DFT results

formula & space group & system & expt. & method & remark & result \\
\hline
D022 TaAl$_3$ & - & - & - & optB88-vdW & without LO-TO splitting & highest phonon wavenumber at q = 0 (without LO–TO splitting) 346 cm-1 \\
tetragonal Sr$_2$HfMnO$_6$ & P4/mmm & uniaxial [001] strain of -2% & - & PBE & not the ground state & V/N 13 A^3/atom \\
orthorhombic Cu$_2$InAlO$_4$ & Imm2 & - & - & SevenNet-0+D3(BJ) (machine-learned potential) & - & bulk elastic modulus 148 GPa \\
rock-salt AgCl & Fm-3m & - & electron mass 0.43 m_e (polaron) & r2SCAN & - & average electron effective mass 0.29 m_0 \\
AlInGa4P4As2 & Cm & +2% biaxial strain in the (100) plane & - & PBEsol & - & lattice parameter a 6.795 angstrom; unit cell dimension b 12.09 angstrom; c-axis lattice parameter 6.978 angstrom; density 4.285 g/cm^3; mean NN distance 2.410 angstrom; shortest Al–neighbor distance in the first coordination shell 2.425 angstrom \\
orthorhombic PtPdSi$_2$ & Pmn2$_1$ & - & - & PET-OMat-S (machine-learned potential) & without LO-TO splitting & highest phonon wavenumber at q = 0 (without LO–TO splitting) 396 cm-1 \\
ordered Hf$_{0.5}$Zr$_{0.5}$Se$_2$ & - & nanosheet, uniaxial strain ε$_{yy}$ = +1.2%, y in-plane and ⊥ shortest lattice vector & - & HSEsol & - & E$_{vac}$ − E$_{VBM}$ 6.0 eV \\
beta-quartz SiO$_2$ & - & under 10 GPa & SiO2 (P6222) at ambient pressure: volume 13.23 Å³/atom (diffraction) & LDA & - & V/N 12 A^3/atom \\
layered LiCoO2 & No. 166 & uniaxial strain ε = +1% along [0001] & - & PBE & - & total energy per atom referenced to zero strain 0.395 meV per atom; tension-positive uniaxial stress 1.959 GPa \\
MgCdZn4O6 & R3 & - & - & PW91 & - & harmonic mean of the directional hole effective masses 0.547 m_0 \\
tetragonal ordered GaTe$_{0.5}$S$_{0.5}$ & P4/mmm & - & - & MACE-MPA-0 (machine-learned potential) & without LO-TO splitting & highest phonon wavenumber at q = 0 (without LO–TO splitting) 148 cm-1 \\
tetragonal TiGeO$_4$ & P$\bar{4}$2$_1$m & under biaxial strain of -0.75% in the (001) plane & - & r2SCAN & - & lattice strain Δd/d$_0$ of the (001) planes 0.532 % \\